Simulation summary

HSEsol gives La2ScTaO7 [Cmmm] a theoretical E_g of 4.17 eV.

DFT (PBE) predicts that Cu2Co3Ni3 [R-3m] (at 10 GPa) has a D(E) averaged from about 0.2 eV below to about 0.2 eV above E_F of 1.257 states/eV per atom, a spin polarization near the Fermi level of -75.65 % and a largest single-site spin moment (m_max) of 1.803 μB.

DFT (PBE) gives ordered SnHf0.5Zr0.5O3 [P4/mmm] a V/N of 14.4 Å³/atom.

PW91 predicts that ordered In0.5Sc0.5N [P4/mmm] has a V/N of 12.2 Å³/atom.

PET-OMat-S (machine-learned potential) gives a freestanding sheet of Ti2N2FBr (+1% biaxial strain in its plane) (remark: without LO-TO splitting) a maximum zone-center phonon frequency (no LO-TO splitting) of 609 cm^-1.

SevenNet-0 (machine-learned potential) predicts that SnS [Pnma] (-0.8% biaxial strain in the (010) plane) has a V/N of 25.4 Å³/atom. In the lab, unstrained SnS (Pnma) shows a volume of 24.31 Å³/atom (diffraction).

DFT-LDA predicts that CoAs2 [Pnnm] has a V/N of 15.0 Å³/atom. Experimentally, CoAs2 (P21/c) has a volume of 15.42 Å³/atom (diffraction).

bond-order (force field) gives ordered Cd0.5Zn0.5Te [P3m1] (-2.4% biaxial strain in the (0001) plane) a lowest optical-branch frequency at the BZ center (negative for an imaginary mode) of 61.04 cm^-1.